Calculated properties

With WC, we obtain for coloradoite (mercury(II) telluride) (remark: doubtful) a shear modulus (Hill average) of 13.43 GPa, a Young's modulus (Hill average) of 36.40 GPa, an elastic constant C11 of 51.79 GPa, an elastic constant C12 of 36.90 GPa, an elastic constant C44 of 19.94 GPa and a Poisson's ratio (Hill average) of 0.355. Experimentally, it has a shear modulus of 14.7 GPa, a Young's modulus of 39.4 GPa (290 K, Hill average from single-crystal stiffnesses), a C11 of 54.8 GPa (zincblende, 290 K), a C12 of 35.8 GPa (zincblende, 300 K), a C44 of 20.4 GPa (single crystal, 290 K) and a Poisson's ratio of 0.35 (290 K, Hill average from single-crystal stiffnesses).
Calculations on Ag2 Mg1 (Fd-3m) (fixed MgCu$_2$ cell) with PBEsol yield a computed band gap of 0.00 eV.
With LDA, we obtain for In6N2As3Sb (P3m1) (remark: doubtful: the result may have an error that comes from the set-up or the analysis) a mean distance from the In site to its first shell of neighbours of 2.440 Å.
Calculations on Bi1 Ga2 N3 (P3m1) with r²SCAN yield a volume of 14.0 Å³/atom.
With r²SCAN, we obtain for 4H-ZnS (P63mc) (+3% biaxial strain in the (0001) plane, other dimensions held) a mean distance to the nearest neighbour of 2.364 Å, a shortest distance from Zn to its first shell of neighbours of 2.362 Å and a longest distance from Zn to its first shell of neighbours of 2.387 Å.
With PBE, we obtain for La1 Ni12 Zn1 (Fm-3c) a formation energy of -0.10 eV/atom.
Calculations on InGaAl4As6 (C222) (+1.2% biaxial strain in the (001) plane) with PET-MAD-S 1.6+D3(BJ) (machine-learned potential) yield a volume of 23.7 Å³/atom.
With PBE, we obtain for La1 Li1 O6 Ti2 (P4/mmm) a bulk modulus of 180 GPa.
With PBEsol, we obtain for As2 In4 P1 Sb1 (Pm) a lattice constant a of 7.529 Å, a lattice constant b of 4.343 Å, a lattice constant c of 7.539 Å, a density of 5.443 g/cm³, a mean distance to the nearest neighbour of 2.621 Å and a β of the conventional cell of 109.5 °.
With PET-OMat-S (machine-learned potential), we obtain for Mo1 Nb1 W1 (I4mm) a formation energy of -0.08 eV/atom.
With rev-vdW-DF2, we obtain for Ge1 Si1 Ti2 (Pmmm) a density of states within about 0.2 eV of the Fermi level of 0.600 states/eV per atom.
Calculations on In1 Na1 O1 (P4/mmm) with AM05 yield a computed band gap of 0.00 eV.
Calculations on Se1 Te1 Zn2 (Pmn2$_1$) with Stillinger-Weber (force field) yield a shear modulus (Hill average) of 32.16 GPa, a Young's modulus (Hill average) of 84.62 GPa, a Poisson's ratio (Hill average) of 0.316, a longitudinal speed of sound in a polycrystal of 4.669 km/s, a transverse speed of sound in a polycrystal of 2.424 km/s and an elastic Debye temperature of 274.1 K.
With PBE, we obtain for Ba1 Hf2 O6 Pb1 (I4mm) a formation energy of -3.03 eV/atom.
With SevenNet-0 (machine-learned potential), we obtain for Al3 As1 P2 (P3m1) (uniaxially strained by +0.75% along [0001]) an energy relative to the unstrained cell of 0.446 meV/atom and a uniaxial stress, positive in tension of 0.877 GPa.
With LDA, we obtain for Cu1 Ni1 (P-6m2) (remark: doubtful) a density of states within about 0.2 eV of the Fermi level of 0.772 states/eV per atom.